DFT results

PBEsol run on ZnInGaO4 (space group R3m), Hf on Zn's site, ordered model, charge +2 (remark: its small supercell probably lowers the symmetry) finished: on-site force constant of Hf along the softest direction = 28.9 eV/Å², on-site force constant of Hf along the intermediate principal axis = 31.1 eV/Å², on-site IFC of Hf (stiffest axis) = 31.3 eV/Å²
r2SCAN run on 3C-SiC crystal (F-43m) with 1.8×10²¹ arsenic atoms per cubic centimeter incorporated on 3.7% of its silicon sites, neutral dopants in a periodic supercell, undoped r2SCAN lattice parameters, without SOC (remark: not checked against measurements) finished: penetration of the Fermi level into the conduction band = 0.702 eV
HSE06 (relaxed in HSE06) run on +2 charge state of a peroxide created by self-trapping of holes in a-In-Zn-O (In-to-Zn ratio of 2 to 1), localized within a few Å of an O site at the valence band maximum, originally coordinated by two In (2.02, 2.03 Å) and one Zn (2.34 Å) (remark: a learned potential made the glass; not checked against measurements, and a related check on crystals missed; one site in one model; includes a lasting rearrangement of the glass) finished: effective U of the defect = -0.54 eV
detailed balance with unit sticking on rev-vdW-DF2 run on atomic F adsorbed on Si-terminated NbSi2(10-12) (remark: this method missed its lab check on binding energies) finished: log10(k_des/s⁻¹) at 200 °C = -39.6, log10(k_des/s⁻¹) at 300 °C = -30.1, log10(k_des/s⁻¹) at 400 °C = -23.5
HISS run on SiO₂:N on Si(001), Si dangling bond (backed by three Si, a model of the Pb1 centre) with added F near the interface, 0.6 angstroms inside the silicon from interface 2 (remark: one site in one model; the site was built around H, so may be tight; a lower structure may be missing; not checked against measurements) finished: energy of passivation with F₂ molecules as the source or sink of atoms (EF midway between the Si VBM and CBM, negative if exothermic) = -5.14 eV, reaction energy ΔE of defect + HF → passivated defect + 1/2 H₂ (Fermi level at Si midgap, negative when exothermic) = -2.10 eV
transition-state theory on rev-vdW-DF2//r²SCAN+rVV10 run on OH-terminated amorphous HfO₂ (6.7 OH nm⁻²), trimethylindium adsorbed, supercell area 1.19 nm², p_gas = 10 Pa (remark: not checked against measurements; one patch of a glass that a learned potential made) finished: log10 of the equilibrium fractional coverage by the intact molecule at 250 °C, ignoring reactions = -5.8
transition-state theory on r²SCAN+rVV10 run on methylated amorphous SiO₂ as a model for SiOCH, with 2.8 Si–CH₃ nm⁻² and 1.4 OH nm⁻², reaction [C2H3O2]* + MoO2Cl2 → Cl* + [C2H3O2]MoO2Cl at a full inhibitor layer of acetic acid (bound by AcOH + OH* → C2H3O2* + H2O; 0.7 per nm²), supercell area 1.45 nm², p_gas = 10 Pa (remark: not checked against measurements; an unconfirmed saddle; one patch of a glass that a learned potential made; the slab may have a lower form; with estimated vibrations) finished: log10 of the prefactor of the reaction from the adsorbed state in s⁻¹ at 400 °C = 12.5, log10(k/s⁻¹) from the adsorbed state at 400 °C = 2.5
r2SCAN run on Ni8Bi8SI (space group P4) finished: cell length a = 9.942 angstrom, c-axis lattice parameter = 4.188 angstrom; vs measured: a = 9.774, c = 4.197 Å (293 K, diffraction)
transition-state theory on r²SCAN+rVV10 run on bare W(110) slab, reaction HfCl4 → HfCl3* + Cl* at a full inhibitor layer of N,N-dimethylaniline (bound by PhNMe2 → C8H10N* + ½ H2; 2.0 per nm²), supercell area 1.48 nm², p_gas = 10 Pa (remark: not checked against measurements; the product can fall back, so it assumes a further step that takes 1 s; with estimated vibrations) finished: log10(net TOF / s⁻¹) at 150 °C, without competing reactions = -3.1, log10(net TOF / s⁻¹) at 250 °C, without competing reactions = -5.1, log10(net TOF / s⁻¹) at 350 °C, without competing reactions = -6.5
HSE06 on r²SCAN+rVV10 geometries run on a free-standing (101) film of 6 cation layers cut from polar orthorhombic (Pca21) ZrO2, polar axis c, bare (remark: not checked against measurements; includes the effect of the field from its faces' net charge; it may have no barrier to the lower form; only metastable) finished: slab energy in excess of the bulk crystal divided by the total area of both surfaces = 1.688 J/m^2, relative energy with the bulk monoclinic (P21/c) phase set to zero = 713.8 meV per cation
r²SCAN on r²SCAN+rVV10 geometries run on Ru(0001) surface with a monolayer of hydrogen adsorbed at fcc hollow sites, C atom (in C4H9O; bonded to 3 H and C) of reacted butanal (turned into C4H9O (with H from the slab, on Ru)), θ = 0.99 nm⁻² (remark: other products may be lower) finished: ground-state q_Bader(C) = 0.03 e
r²SCAN+rVV10 run on amorphous Si3N4 with 4.3 NH2 and 4.3 NH per nm², carrying the product of N-H* + Ru(EtCp)2 → N-Ru(EtCp)* + EtCpH, H2 adsorbed, 1.16 nm² cell (remark: one patch of a glass that a learned potential made; the precursor's own reaction is doubtful; the slab has a lower form) finished: closest approach of the molecule's H to any surface Si atom = 3.13 angstrom, sum of the Bader net atomic charges over the adsorbed molecule = 0.00 e